Simulation summary

## titania-II (Pbcn, No. 60), +2.4% biaxial strain in the (010) plane, other dimensions held
PBEsol results
strain energy: 17.70 meV/atom
mean in-plane stress σ$_∥$ (positive = tensile): 11.66 GPa

## monoclinic NbO$_5$V (Pm, No. 6), +1.6% biaxial strain in the (001) plane
LDA results
remark: doubtful
electron band mass: 0.99 m_0

## hexagonal Ni$_5$Sc (P6/mmm, No. 191), -1.6% uniaxial strain along [0001]
PET-OMat-S (machine-learned potential) results
mean atomic volume: 12.7 Å^3/atom
expt.: unstrained Ni5Sc (P6/mmm): volume 12.34 Å³/atom (diffraction)

## hexagonal Mn$_2$PbSb (P$\bar{6}$m2, No. 187), +2% biaxial strain in the (0001) plane
PBE results
lattice constant a: 4.218 angstrom
c: 5.670 angstrom
density ρ: 8.341 g/cm³
average nearest-neighbor distance: 2.793 angstrom
minimum first-shell distance around Pb: 2.835 angstrom
longest Pb bond length in the first coordination shell: 2.835 angstrom

## Pb2HgI6 (P3m1)
SevenNet-l3i5+D3(BJ) (machine-learned potential) results
remark: without LO-TO splitting
top zone-centre optical mode: 125 cm^-1

## tetragonal AlTe$_2$Tl (I4/mcm, No. 140)
PET-OMAD-S (machine-learned potential) results
mean atomic volume: 29.8 Å^3/atom

## erbium niobium oxide (ErNbO₄) (No. 119), +3% biaxial strain parallel to (001)
SevenNet-0 (machine-learned potential) results
strain energy: 18.55 meV/atom
mean in-plane stress σ$_∥$ (positive = tensile): 6.548 GPa

## CoNiGeSi (Pmn21), -1.2% biaxial strain in the (001) plane
LDA results
electronic density of states near the Fermi level (within about 0.2 eV): 0.355 states/eV per atom
strain energy: 3.591 meV/atom
mean in-plane stress σ$_∥$ (positive = tensile): -4.005 GPa

## rhombohedral Fe$_3$PdPt$_3$ (R3, No. 146)
r2SCAN results
calculated band gap: 0.00 eV

## HfTi3O8 (Cmmm), +2% uniaxial strain along [100]
GFN1-xTB (tight binding) results
direction-averaged hole mass m$_h$ (harmonic mean): 0.836 m_0
strain energy: 2.824 meV/atom
σ (uniaxial, tension positive): 4.616 GPa

## monoclinic Mg$_2$O$_5$Zn$_3$ (Cm, No. 8)
MACE-MPA-0 (machine-learned potential) results
bulk modulus B$_0$: 124 GPa

## rhombohedral Al$_2$AsP (R3m, No. 160)
PET-OMAD-S (machine-learned potential) results
mean atomic volume: 21.6 Å^3/atom

## monoclinic H$_3$TeCCl$_3$ (P2$_1$/c, No. 14), -1% uniaxial strain along [010]
PET-MAD-S 1.6+D3(BJ) (machine-learned potential) results
mean atomic volume: 18.7 Å^3/atom
expt.: unstrained H3TeCCl3 (P21/c): volume 18.84 Å³/atom (diffraction)

## monoclinic AlGa$_2$InO$_8$Zn$_2$ (Pm, No. 6), -1.5% uniaxial strain along [100]
HSE06@PBE results
calculated band gap: 3.39 eV

## monoclinic PtS$_4$Zr (P2/m, No. 10)
GW (G0W0 from PBE) results
calculated smallest direct gap: 1.356 eV

## Co2AgCu (P2/m)
EAM (force field) results
softest optical mode frequency at q = 0 (negative if unstable): 71.24 cm^-1

## monoclinic O$_8$Ta$_3$Ti (P2/m, No. 10)
PBEsol results
electronic density of states near the Fermi level (within about 0.4 eV): 0.448 states/eV per atom
spin polarization near the Fermi level: 14.51 %
max. atomic spin moment m$_s$: 0.310 Bohr magnetons

## tetragonal Co$_3$FeMnNi$_3$ (P4mm, No. 99)
PET-OMat-S (machine-learned potential) results
elastic stiffness constant C$_{44}$: 123.7 GPa

## orthorhombic CHfN$_4$Zr$_4$ (Imm2, No. 44)
optB88-vdW results
electronic density of states near the Fermi level (within about 0.2 eV): 0.309 states/eV per atom

## trigonal Mg$_2$S$_3$SeZn$_2$ (P3m1, No. 156), +0.8% biaxial strain in the (10-10) plane
r2SCAN results
direction-averaged hole mass m$_h$ (harmonic mean): 0.631 m_0

## tetragonal CuFGeP (P4/mmm, No. 123)
PBEsol results
electronic density of states near the Fermi level (within about 0.2 eV): 0.157 states/eV per atom
mean Fermi velocity ⟨v$_F$⟩: 11.26 10⁵ m/s

## tetragonal AlGaO$_6$W (P$\bar{4}$2$_1$m, No. 113)
revPBE results
direction-averaged hole mass m$_h$ (harmonic mean): 1.790 m_0

## 3R-silver indium oxide
r2SCAN results
bulk modulus B$_0$: 127 GPa

## cubic La$_2$MnO$_6$Ru (Fm$\bar{3}$m, No. 225)
PBE results
electronic density of states near the Fermi level (within about 0.2 eV): 0.275 states/eV per atom
spin polarization near the Fermi level: -27.33 %
max. atomic spin moment m$_s$: 2.567 Bohr magnetons